Computed values

* V₄O₅ (I4/m): r2SCAN max. atomic moment 1.69 μB, magnetization 0.00 T, E(lowest non-FM order) − E(FM) -282 meV per magnetic atom
* cubic perovskite SrCrO₃ (Pm3̄m), spin-paired calculation: r2SCAN ρ 5.75 g/cm^3, cohesive energy Ec 5.30 eV/atom, density of states at the Fermi energy 0.572 per eV per atom
* Sr₃Fe₂O₅F₂ (I4/mmm): r2SCAN calculated electronic band gap 1.74 eV
* K₂CoN (I4/mcm): r2SCAN ΔHf -0.03 eV/atom
* CaF₂ (C2/m): r2SCAN average volume per atom 16.6 Å³/atom; vs experiment: CaF2 (Fm-3m): volume = 13.59 Å³/atom (298 K, diffraction)
* Y₄B (R3̄m): r2SCAN max. atomic moment 0.48 μB, magnetization 0.18 T, magnitude of the spin polarization at the Fermi level 21 %, E(lowest non-FM order) − E(FM) 5 meV per magnetic atom
* LiGa₂AsSe₂ (I4̄m2), light: 520, lifetime: 1, gap: G0W0, bands: semilocal: AMSET (on r2SCAN's bands) μe in the photovoltaic cell 461.3 cm² V⁻¹ s⁻¹, hole mobility μp in the solar cell 52.9 cm² V⁻¹ s⁻¹
* CrRhAs (P-62m): r2SCAN ρ 8.51 g/cm^3, signed distance to the hull of all other phases (positive above) -38 meV atom⁻¹, cohesive energy Ec 4.37 eV/atom, density of states at the Fermi energy 0.35 per eV per atom
* HfV₄O₆ (C2/m): r2SCAN+U shear modulus 91 GPa, Young's modulus of elasticity 227 GPa
* Ti₆Cr₆Ge₃SiSb₂ (P6̄): r2SCAN max. atomic moment 2.53 μB, magnetization 0.44 T, magnitude of the spin polarization at the Fermi level 16 %, E(lowest non-FM order) − E(FM) 127 meV per magnetic atom
* K₂CaZr(C₂O₄)₄·8H₂O (I4̄): r2SCAN ρ 2.06 g/cm^3, signed distance to the hull of all other phases (positive above) 31 meV atom⁻¹, cohesive energy Ec 4.84 eV/atom
* FeCo₂Si₅ (C2/m), spin-paired calculation: r2SCAN ΔHf -0.23 eV/atom
* WO₃ (P31c): r2SCAN+rVV10 net spin moment 0.00 μB/atom
* MnScTiS4 (Imma): r2SCAN mean Li half-cell voltage on discharge to 0.05 V 0.81 V, capacity for lithium uptake on discharge to 0.05 V 777 mAh/g, volume expansion on discharge to 0.05 V vs. Li metal 66 %
* BaSb2Te4 (P21/c), (010) surface: r2SCAN (remark: perhaps lowered by a distortion) surface formation energy 0.27 J m⁻²
* VO (P6₃/mmc): r2SCAN average volume per atom 9.8 Å³/atom; vs experiment: VO (Fm-3m): volume = 8.57 Å³/atom (diffraction)
* LaTaON₂ (I2₁2₁2₁): r2SCAN+rVV10 average volume per atom 13.2 Å³/atom
* Ti7B3 (P21/m): r2SCAN average volume per atom 13.3 Å³/atom
* BaCoN (Cmcm): r2SCAN ΔHf -0.54 eV/atom
* InSn₃Sb (201) surface (C2/m): r2SCAN+rVV10 vacuum work function 4.50 eV
* Y₅C (C2/m): r2SCAN max. atomic moment 0.56 μB, magnetization 0.00 T, magnitude of the spin polarization at the Fermi level 0.00 %, E(lowest non-FM order) − E(FM) -127 meV per magnetic atom
* hematite (Fe₂O₃): r2SCAN+U average volume per atom 10.1 Å³/atom; vs experiment: volume = 10.09 Å³/atom (diffraction)
* NaN3 (R-3m): r2SCAN ε∞ (r2SCAN) 2.27; vs experiment: electronic permittivity = 2.2
* CdMn2UO6 (R3): r2SCAN+U+rVV10 average volume per atom 12.9 Å³/atom